DFT results

Formula & Space group & Case & Functional & Remark & Result & experiment \\
\hline
Ta2W & C2/m, No. 12 & molybdenum at the tungsten position, sublattice concentration 1/12 & WC & - & density of states within about 0.4 eV of the Fermi level 0.933 states/eV per atom & - \\
Hg2Zn2S3Se & Pm, No. 6 & neutral zinc vacancy (next to 3 S and 1 Se), vs. pure elements, 32 atoms/cell & WC & doubtful: it includes the strain energy of another functional's geometry & formation energy 3.3 eV & - \\
Hf3Ti4CN6 & R3m & Sn substituting for Ti (site 3 of 4), 8.33% Sn & HSE06 hybrid DFT & - & density of states within about 0.4 eV of the Fermi level 0.244 states/eV per atom & - \\
Rb2LiCrI6 & P-3m1, No. 164 & - & DFT-LDA & without LO-TO splitting & highest zone-center phonon frequency 318 cm⁻¹ & - \\
Nb5Mo4Fe & P4/mmm & (101) surface, 9.3 Å film & HSE06 hybrid DFT & - & spin polarisation near the Fermi level 5.27 % & - \\
Cs2CdNiF6 & Fm-3m & - & r2SCAN meta-GGA & not the ground state & computed band gap 2.9 eV & - \\
CaMn4Al8 & Immm & neutral Ca-on-Al antisite (12-fold site), 26-atom cell, from the pure elements & MACE-MPA-0 (machine-learned potential) & - & formation energy 2.7 eV & - \\
YbPb & P4/mmm, No. 123 & - & HSE06 hybrid DFT & doubtful: it includes the strain energy of another functional's geometry & formation energy -0.5 eV per atom & formation enthalpy -116.9 kJ/mol (298 K, Knudsen effusion mass spectrometry) \\
Y3ZrAs4 & Cmmm, No. 65 & bismuth at the arsenic position (next to 4 Y and 2 Zr), sublattice concentration 1/16 & r2SCAN meta-GGA & - & substitution energy 1.9 eV & - \\
PdPtNi2Si4 & Pm, No. 6 & - & OFR2 & - & volume 13 Å³ per atom & - \\
(0 0 1)-oriented Hf2Ta2C3 surface & C2/m, No. 12 & 15.9-Å-thick slab & DFT (PBEsol) & - & density of states within about 0.2 eV of the Fermi level 0.424 states/eV per atom & - \\
V6PtIn & Pm-3, No. 200 & gold at the platinum position, sublattice concentration 1/4 & r²SCAN+D3(BJ)+SOC & - & density of states within about 0.4 eV of the Fermi level 1.186 states/eV per atom & - \\
Zr3W3N4 & C2, No. 5 & - & DFT (PBEsol) & - & density of states within about 0.4 eV of the Fermi level 0.455 states/eV per atom & - \\
ZrSHCl & R3m, No. 160 & neutral chlorine self-interstitial, vs. pure elements, 28 atoms/cell & PET-OMat-S+D3(BJ) (machine-learned potential) & - & formation energy 2.0 eV & - \\
(11-20)-oriented BaLaAu2Sn2 surface & P-3m1, No. 164 & 7.2-Å-thick slab & r2SCAN meta-GGA & - & mean distance to the nearest neighbour 2.944 Å; distance between the film's outermost nuclei 5.357 Å; shortest distance between two atoms 2.731 Å & - \\
rock-salt indium monoselenide & - & scandium at the indium position, sublattice concentration 1/16 & r2SCAN meta-GGA & - & lattice constant a 5.868 Å; mean distance from the doped site to its 6 nearest neighbours 2.762 Å; change in volume per atom 0.180 % & - \\